Crystal  Space group  System  Theory  Result  experiment
Hf2Mn3Ir  R-3m  spins up-up-down  PBEsol  cell parameter a 4.842 Å; c 12.68 Å; mass per unit volume 13.69 g cm⁻³; average nearest-neighbor distance 2.578 Å  -
Ba2PtO2F2  I4/mmm  -  r2SCAN  cell parameter a 4.147 Å; c 14.15 Å; mass per unit volume 7.366 g cm⁻³; average nearest-neighbor distance 2.390 Å; shortest Ba–neighbor distance in the first coordination shell 2.628 Å; longest Ba bond length in the first coordination shell 2.828 Å  -
rhombohedral Zr3O  R-3c  [11-20] axis strained uniaxially by +1.5%  r2SCAN  cell parameter a 5.652 Å; c 15.53 Å; mass per unit volume 6.649 g cm⁻³; average nearest-neighbor distance 2.266 Å; shortest O–neighbor distance in the first coordination shell 2.257 Å; longest O bond length in the first coordination shell 2.288 Å  unstrained Zr3O (R-3c): a = 5.63, c = 15.592 Å (diffraction)
orthorhombic lithium hydrosulfide (LiHS)  Pmc2_1  -  PBEsol  cell parameter a 6.105 Å; cell parameter along the b axis 3.863 Å; c 7.723 Å; mass per unit volume 1.459 g cm⁻³; average nearest-neighbor distance 1.726 Å  a = 6.149, b = 3.938, c = 7.834 Å (diffraction, on the paper's own axes); LiHS (P42/mmc): density 1.38 g/cm³